[GGA-PBEsol] antifluorite Na2Te: Hill shear modulus = 11.32 GPa, VRH Young's modulus = 28.59 GPa, C11 = 34.20 GPa, C12 = 13.09 GPa, C44 = 11.86 GPa
[PET-OMAD-S (machine-learned potential)] SnAgMg [#216]: Hill shear modulus = 18.46 GPa, VRH Young's modulus = 50.22 GPa, C11 = 76.82 GPa, C12 = 51.67 GPa, C44 = 23.87 GPa, ν_H = 0.361
[GGA-PBEsol] ZnSe, biaxial ε_∥ = -0.8%, (001) plane: Hill shear modulus = 28.69 GPa, VRH Young's modulus = 75.43 GPa, energy difference ΔE with respect to the unstrained lattice = 0.925 meV/atom, ν_H = 0.315, aggregate compressional wave velocity V_P = 4.428 km s⁻¹; vs experimental value: unstrained ZnSe (F-43m): shear modulus = 28.5 GPa (polycrystal), Young's modulus = 70 GPa (CVD material), Poisson's ratio = 0.28 (polycrystal, CVD), longitudinal speed of sound = 4.37 km/s
[GGA-PBEsol] HgLiAs [#216]: Hill shear modulus = 26.13 GPa, VRH Young's modulus = 67.26 GPa, C11 = 79.83 GPa, C12 = 39.05 GPa, C44 = 30.84 GPa, ν_H = 0.287
[GGA-PBEsol] ZnCdO2 [P4/mmm]: Hill shear modulus = 54.48 GPa, VRH Young's modulus = 146.8 GPa, largest normal-mode wavenumber at the simulation cell's Brillouin-zone center = 477.7 cm⁻¹, ν_H = 0.348, aggregate compressional wave velocity V_P = 5.576 km s⁻¹, S-wave velocity of the polycrystalline material = 2.694 km s⁻¹
[GGA-PBEsol] pyrite-type OsSe2: Hill shear modulus = 115.3 GPa, VRH Young's modulus = 285.5 GPa, C11 = 385.6 GPa, C12 = 79.94 GPa, C44 = 95.31 GPa, ν_H = 0.238
[GGA-PBEsol] BN [#216]: Hill shear modulus = 390.0 GPa, VRH Young's modulus = 875.1 GPa, C11 = 792.4 GPa, C12 = 182.5 GPa, C44 = 459.8 GPa; vs experimental value: shear modulus = 405 GPa (cubic, polycrystal, 298 K, binderless sintered, grain size 2-12 um), Young's modulus = 890 GPa (cubic, polycrystal, sintered single-phase compact), C11 = 820 GPa (cubic, 298 K), C12 = 190 GPa (cubic, 298 K), C44 = 480 GPa
[EAM (force field)] TaMo2Pt [P42/mmc]: Hill shear modulus = 93.29 GPa, VRH Young's modulus = 248.2 GPa, C11 = 395.9 GPa, C12 = 153.1 GPa, C13 = 161.9 GPa, C33 = 453.4 GPa
[PET-OMAD-S (machine-learned potential)] CaH2 [#225]: Hill shear modulus = 32.99 GPa, VRH Young's modulus = 79.92 GPa, C11 = 92.08 GPa, C12 = 23.12 GPa, C44 = 32.04 GPa, ν_H = 0.211
[GGA-PBEsol] rock-salt PbTe [Fm-3m]: Hill shear modulus = 27.12 GPa, VRH Young's modulus = 67.77 GPa, C11 = 125.6 GPa, C12 = 4.73 GPa, C44 = 14.79 GPa, largest normal-mode wavenumber at the simulation cell's Brillouin-zone center = 81.36 cm⁻¹; vs experimental value: shear modulus = 21.1 GPa (300 K, ultrasonic pulse-echo), Young's modulus = 54.1 GPa (300 K, ultrasonic pulse-echo), C11 = 108 GPa (NaCl structure, single crystal, 298 K, ultrasonic), C12 = 7.64 GPa (single crystal, 303.2 K), C44 = 13.4 GPa (at 303 K)
[GGA-PBEsol] Cs3LiF4 [Pm-3m]: Hill shear modulus = 12.16 GPa, VRH Young's modulus = 31.89 GPa, largest normal-mode wavenumber at the simulation cell's Brillouin-zone center = 200.9 cm⁻¹, ν_H = 0.311, aggregate compressional wave velocity V_P = 3.262 km s⁻¹, S-wave velocity of the polycrystalline material = 1.708 km s⁻¹
[GGA-PBEsol] xenotime-type LuAsO4: Hill shear modulus = 64.15 GPa, VRH Young's modulus = 167.9 GPa, C11 = 257.6 GPa, C12 = 46.22 GPa, C13 = 100.7 GPa
[PET-OMAD-S (machine-learned potential)] Ca2AsBr [#166]: Hill shear modulus = 20.10 GPa, VRH Young's modulus = 49.68 GPa, C11 = 66.16 GPa, C12 = 18.17 GPa, C13 = 16.85 GPa, C33 = 48.76 GPa
[GGA-PBEsol] InGaN2 [#166]: Hill shear modulus = 96.61 GPa, VRH Young's modulus = 250.0 GPa, C11 = 337.1 GPa, C12 = 166.0 GPa, C13 = 98.31 GPa
[PET-OMAD-S (machine-learned potential)] Ir3Zr [#221], lattice parameters set to TiIr3 values: Hill shear modulus = 200.0 GPa, VRH Young's modulus = 512.0 GPa, C11 = 568.5 GPa, C12 = 297.0 GPa, C44 = 259.4 GPa, ν_H = 0.280
[PET-OMAD-S (machine-learned potential)] rock-salt NaBr [Fm-3m], at 6 GPa: Hill shear modulus = 19.79 GPa, VRH Young's modulus = 52.52 GPa, C11 = 110.1 GPa, C12 = 20.87 GPa, C44 = 10.67 GPa, ν_H = 0.327; vs experimental value: NaBr (Fm-3m) at ambient pressure: shear modulus = 11.6 GPa, Young's modulus = 29 GPa, Poisson's ratio = 0.26; NaBr (NaCl type, Fm-3m) at ambient pressure: C12 = 10.13 GPa (single crystal, 298 K, adiabatic); NaBr (rock-salt, Fm-3m) at ambient pressure: C11 = 38.7 GPa (single crystal, 293 K), C44 = 9.7 GPa (single crystal, 293 K)
[MACE-MPA-0 (machine-learned potential)] AlCoRhHf [#99]: Hill shear modulus = 53.73 GPa, VRH Young's modulus = 146.8 GPa, C11 = 233.1 GPa, C12 = 136.5 GPa, C13 = 172.7 GPa, C33 = 213.9 GPa
[PET-OMAD-S (machine-learned potential)] defect chalcopyrite Ga2ZnTe4 [#82]: Hill shear modulus = 20.63 GPa, VRH Young's modulus = 51.18 GPa, C11 = 49.64 GPa, C12 = 21.94 GPa, C13 = 25.13 GPa, C33 = 52.72 GPa
[GGA-PBEsol] Zn2STe [P-4m2], +3% biaxial strain in the (001) plane: Hill shear modulus = 26.95 GPa, VRH Young's modulus = 69.61 GPa, C11 = 98.66 GPa, C12 = 27.16 GPa, C13 = 45.41 GPa
[GGA-PBEsol] half-Heusler ScAuSn [F-43m]: Hill shear modulus = 49.28 GPa, VRH Young's modulus = 127.3 GPa, C11 = 150.6 GPa, C12 = 77.59 GPa, C44 = 60.27 GPa, ν_H = 0.292
[PET-OMAD-S (machine-learned potential)] antiperovskite Sr3SnO [Pm-3m]: Hill shear modulus = 35.89 GPa, VRH Young's modulus = 86.16 GPa, C11 = 89.40 GPa, C12 = 27.18 GPa, C44 = 39.49 GPa, largest normal-mode wavenumber at the simulation cell's Brillouin-zone center = 319.7 cm⁻¹
[GGA-PBEsol] AlKSi [#216]: Hill shear modulus = 15.24 GPa, VRH Young's modulus = 40.30 GPa, C11 = 92.77 GPa, C12 = 10.38 GPa, C44 = 6.65 GPa
[GGA-PBEsol] In2PSb [#115]: Hill shear modulus = 24.38 GPa, VRH Young's modulus = 63.31 GPa, C11 = 89.92 GPa, C12 = 25.54 GPa, C13 = 40.94 GPa, C33 = 75.60 GPa
[GGA-PBE] Al2NP [P3m1]: Hill shear modulus = 58.00 GPa, VRH Young's modulus = 148.2 GPa, C11 = 182.7 GPa, C12 = 73.05 GPa, C13 = 62.46 GPa, C33 = 243.5 GPa
[GGA-PBEsol] chalcopyrite CuInS2 [I-42d]: Hill shear modulus = 26.57 GPa, VRH Young's modulus = 71.36 GPa, C11 = 96.15 GPa, C12 = 64.69 GPa, C13 = 65.75 GPa, C33 = 97.22 GPa
[PET-OMat-S (machine-learned potential)] Ag2CuRh [#123]: Hill shear modulus = 40.70 GPa, VRH Young's modulus = 110.5 GPa, C11 = 193.5 GPa, C12 = 93.46 GPa, C13 = 113.9 GPa, C33 = 143.2 GPa
[GGA-PBEsol] zinc-blende ZnS [F-43m], -2% biaxial strain in the (001) plane: Hill shear modulus = 34.10 GPa, VRH Young's modulus = 90.31 GPa, energy difference ΔE with respect to the unstrained lattice = 5.367 meV/atom, ν_H = 0.324, aggregate compressional wave velocity V_P = 5.526 km s⁻¹; vs experimental value: unstrained ZnS (F-43m): Young's modulus = 73.8 GPa (multispectral grade, hot isostatically pressed), longitudinal speed of sound = 5.398 km/s (295 K, Voigt-Reuss-Hill average of measured elastic constants); unstrained ZnS (sphalerite, F-43m): shear modulus = 32.3 GPa (isotropic polycrystal average), Poisson's ratio = 0.29 (CVD material)
[GGA-PBEsol] fluorite-type PbF2, at 10 GPa: Hill shear modulus = 22.49 GPa, VRH Young's modulus = 63.55 GPa, C11 = 153.3 GPa, C12 = 106.1 GPa, C44 = 21.76 GPa; vs experimental value: PbF2 (cubic, Fm-3m) at ambient pressure: C11 = 88.8 GPa (single crystal, 300 K), C12 = 46.63 GPa (single crystal, 298 K), C44 = 24.54 GPa (single crystal, 300 K); PbF2 (fluorite, Fm-3m) at ambient pressure: shear modulus = 22.43 GPa (298 K, Hill average of single-crystal elastic constants, resonance); PbF2 (β, Fm-3m) at ambient pressure: Young's modulus = 60.6 GPa
[PET-MAD-S 1.6 (machine-learned potential)] ZrNb2CN2 [I4/mmm]: Hill shear modulus = 128.2 GPa, VRH Young's modulus = 326.5 GPa, C11 = 377.6 GPa, C12 = 229.4 GPa, C13 = 96.56 GPa, C33 = 558.1 GPa
[PET-OMat-S (machine-learned potential)] YAuGa [P63/mmc]: Hill shear modulus = 41.24 GPa, VRH Young's modulus = 106.2 GPa, ν_H = 0.288, aggregate compressional wave velocity V_P = 3.855 km s⁻¹, S-wave velocity of the polycrystalline material = 2.103 km s⁻¹, Debye temperature from elastic constants = 252.7 K
[GGA-PBEsol] cubic Rb2Se, biaxial ε_∥ = +2.4%, (001) plane: Hill shear modulus = 6.88 GPa, VRH Young's modulus = 17.63 GPa, energy difference ΔE with respect to the unstrained lattice = 4.274 meV/atom, direction-averaged in-plane stress σ_ip (positive for tension) = 0.680 GPa, ν_H = 0.280
[PET-OMat-S+D3(BJ) (machine-learned potential)] AlScIn2N4 [R3m]: Hill shear modulus = 115.4 GPa, VRH Young's modulus = 288.9 GPa, C11 = 363.5 GPa, C12 = 131.8 GPa, C13 = 89.45 GPa, C33 = 397.0 GPa